First-principles data

r²SCAN+U predicts that Na2Cu5Si4O14 (space group P-1) has a volume of 11.8 A^3/atom. DFT (r2SCAN) predicts that Mn9Co4Ga11 (space group C2/m) has a volume of 13.8 A^3/atom. DFT (PBEsol) predicts that TiCoBi (space group F-43m) has a volume of 17.6 A^3/atom. DFT (r2SCAN) predicts that murchisite (Cr5S6) (space group P-31c) has a volume of 16.6 A^3/atom. As measured, it has a volume of 16.21 Å³/atom (diffraction). DFT (r2SCAN) gives monoclinic MnNi<sub>3</sub>Ge<sub>2</sub> (space group P2<sub>1</sub>/m, #11) a volume of 12.6 A^3/atom. DFT (r2SCAN) predicts that monoclinic Zr<sub>5</sub>Mo (space group C2/m, #12) has a volume of 21.8 A^3/atom. DFT (r2SCAN) predicts that Ti5TaCo4 (space group P4/mmm) has a volume of 14.2 A^3/atom. DFT (PBEsol) predicts that PbSc3N2 (space group P63/mmc) has a volume of 15.0 A^3/atom.